Simulation summary

compound & symmetry & theory & incompressibility [GPa] & experiment \\
\hline
tetragonal Al$_4$SnTe$_4$ & I-4 & r2SCAN & 33 & - \\
tetragonal Be$_4$ThN$_4$ & I4$_1$/amd & r2SCAN & 186 & - \\
Nd4B4C4TeSe2 & Cmce & r2SCAN+rVV10 & 115 & - \\
Fe17V2O4(PO4)11 & P1 & r2SCAN+U & 95 & - \\
triclinic NiFe$_3$O$_6$ & P1 & r2SCAN+U & 203 & - \\
cubic Li$_3$Rh$_4$AgCd$_4$Sn$_4$ & P-43m & r2SCAN+rVV10 & 100 & - \\
hexagonal CsTbS$_2$ & P6$_3$/mmc & r2SCAN+rVV10 & 48 & - \\
orthorhombic CuV$_2$O$_6$ & Pbcn & r2SCAN & 151 & - \\
NaLaBiScO6 & Pc & r2SCAN & 135 & - \\
KGa3O5 & Pna21 & r2SCAN & 70 & - \\
SiO2 & Ia-3 & r2SCAN & 52 & SiO2 (amorphous): bulk modulus = 36 GPa (adiabatic) \\
cubic Cs$_6$O$_3$Te$_2$ & Pm-3m & r2SCAN+rVV10 & 21 & - \\
Nb2O3(SO4)2 & R32 & r2SCAN+rVV10 & 43 & - \\
Sm2Ge2O7 & Fd-3m & r2SCAN+rVV10 & 215 & - \\
Li3SrAlO4 & P-1 & r2SCAN+rVV10 & 94 & - \\
tetragonal Pt$_7$Ge & I4mm & r2SCAN & 232 & - \\
monoclinic RbGaTe$_2$ & C2/c & r2SCAN+rVV10 & 22 & - \\
triclinic Ag$_4$Hg$_3$Sn$_2$Se$_9$ & P1 & r2SCAN+rVV10 & 35 & - \\
orthorhombic Lu$_2$YSiC & Cmcm & PBEsol & 89 & - \\
orthorhombic VOsB$_4$ & Pmma & r2SCAN & 305 & - \\
GaSe & C2/m & r2SCAN+rVV10 & 29 & GaSe (P-6m2): bulk modulus = 35.5 GPa (synchrotron X-ray diffraction in a diamond anvil cell) \\
tetragonal ScMnCo & P4$_1$22 & r2SCAN & 103 & - \\
orthorhombic V$_{15}$OsB$_{16}$ & Pmm2 & r2SCAN & 294 & - \\
B3Se2S & P-3m1 & r2SCAN+rVV10 & 54 & - \\
LaIr3O6 & C2/m & r2SCAN & 146 & - \\
Li5CoIr3 & P-62m & r2SCAN & 126 & - \\
hexagonal Zr$_{36}$Cd$_{15}$In$_3$N$_{19}$ & P-6m2 & r2SCAN & 134 & - \\
Mn2TiO6 & P42/mnm & r2SCAN & 246 & - \\
Sr15SnW8O40 & P1 & r2SCAN & 81 & - \\
orthorhombic Ti$_3$B$_4$ & Immm & r2SCAN & 233 & - \\
CsZr4Si4Te4 & Cmmm & r2SCAN+rVV10 & 44 & - \\
orthorhombic ScTi$_3$Pt$_3$AuGe$_4$ & Pmm2 & PBEsol & 149 & - \\